Computed values

r2SCAN predicts that InGaPSb (space group P21/m) has a volume of 23.3 Å^3/atom.
PBEsol+DMFT gives RbTcF6 (space group Fm-3m, no. 225) a maximum long-time d-shell magnetic moment in the paramagnetic phase of 1.864 μB and a largest instantaneous d-shell moment m_inst of 2.195 μB.
GAM gives CsO (space group Cmce) (+2.25% uniaxial strain along [010]) (remark: without LO-TO splitting) a highest Γ-point phonon frequency of 752 1/cm. Experimentally, unstrained CsO (Immm) has a highest zone-centre phonon of 742 cm⁻¹ (by Raman scattering).
r2SCAN gives Co4CuAgAl4 (space group Pm) a DOS near EF (about ±0.4 eV) of 0.522 states/eV per atom, a spin polarization around the Fermi energy of -37.61 % and a maximum atom-resolved spin moment of 1.619 μB.
PBEsol gives AgInGa4S4Se4 (space group P-42m, no. 111) a volume of 23.4 Å^3/atom.
PBEsol gives Hg2Zn4S3Se3 (space group P3m1, no. 156) (ε_[0001] = +1%, uniaxial) a volume of 22.8 Å^3/atom.
PBEsol gives CdSiSb2 (space group I-42d, no. 122) a G_VRH of 24.24 GPa, an E_Hill of 62.83 GPa, a C11 of 74.93 GPa, a C12 of 39.41 GPa and a C13 of 41.21 GPa.
LDA gives PtRhCu10 (space group C2/m) a volume of 11.5 Å^3/atom.
r2SCAN gives Ca3GeO5 (space group P-43m) a volume of 14.3 Å^3/atom.
HSE06 gives MgIn2SiO6 (space group R-3, no. 148) a ΔEf of -2.13 eV per atom.
HSE06 gives Zn2SnS4 (space group I-4, no. 82) (keeping the Zn2SnSe4 lattice) (remark: without LO-TO splitting) a highest Γ-point phonon frequency of 325 1/cm.
SevenNet-0 (machine-learned potential) gives ScPt2Cu (space group I4/mmm) a volume of 15.5 Å^3/atom.
r2SCAN predicts that Hf2Pt2ZnHg (space group C2/m, no. 12) ((001) biaxial strain, ε = +1.6%) has a DOS near EF (about ±0.2 eV) of 0.352 states/eV per atom, a strain energy of 6.549 meV/atom and an average of the two in-plane principal stresses (tension taken as positive) of 3.641 GPa.
LDA gives Cd2Fe3Si (space group R-3m) (+0.8% biaxial strain in the (0001) plane) a magnetic moment of 0.87 μB per atom.
PBEsol gives MoN2 (space group Fd-3m, no. 227) a volume of 25.3 Å^3/atom.
evGW0@r²SCAN gives Ca2HfZrO6 (space group C2/m, no. 12) a calculated bandgap of 5.22 eV.
HSE06+D3(BJ) predicts that AsOF (space group Pna2_1, no. 33) (ε_[001] = +1%, uniaxial) has a volume of 17.2 Å^3/atom.
r²SCAN+D3(BJ)-ATM predicts that Al3GaSiO8 (space group Cm) (remark: doubtful: it includes the strain energy of another functional's geometry) has a ΔEf of -2.97 eV per atom.
vdW-DF3-opt1 gives Nb3In (space group P4/mmm, no. 123) a DOS near EF (about ±0.2 eV) of 0.642 states/eV per atom.
HSE06 gives Sr2ZnO2Cl2 (space group I4/mmm, no. 139) a calculated smallest valence-to-conduction band gap at the same k-point of 5.086 eV and a harmonic average of the effective mass of holes over crystal directions of 0.690 m₀.
SG4 gives BeZn3S4 (space group I-42m) a static dielectric constant of 8.7.
GFN1-xTB (tight binding) predicts that Sn3Ge5 (space group P-4m2, no. 115) ((110) biaxial strain, ε = +1.5%) has a lowest zone-center optical phonon frequency (negative if imaginary) of 32.22 1/cm.
WC predicts that Al2PAs (space group P-4m2, no. 115) (P = 4 GPa) has a calculated bandgap of 1.04 eV.
MS2 predicts that CaSnSSe (space group Pmm2, no. 25) (remark: doubtful: it includes the strain energy of another functional's geometry) has a ΔEf of -1.30 eV per atom.
PET-OMAD-S (machine-learned potential) gives CdZn7S6Se2 (space group P3m1) a bulk modulus B of 70 GPa.
r2SCAN predicts that IrO3 (space group R-3c) has a ΔEf of -0.61 eV per atom.
HSE06 gives Mg5ZnSe (space group P4/mmm, no. 123) a calculated bandgap of 0.00 eV.
r2SCAN predicts that Mg4NiGa (space group I422, no. 97) has a lowest zone-center optical phonon frequency (negative if imaginary) of 122.5 1/cm.
M06-2X gives NaH (space group R3m, no. 160) a calculated smallest valence-to-conduction band gap at the same k-point of 6.586 eV.
r²SCAN+rVV10 predicts that CsPbI3 (space group I4/mcm) has a calculated smallest valence-to-conduction band gap at the same k-point of 1.849 eV.
HSE06 predicts that VWMoSi6 (space group Fmm2, no. 42) has a DOS near EF (about ±0.2 eV) of 0.271 states/eV per atom.
PBEsol gives BaFe2PAs (space group I4mm) (-0.75% uniaxial strain along [100]) a lowest zone-center optical phonon frequency (negative if imaginary) of 101.0 1/cm.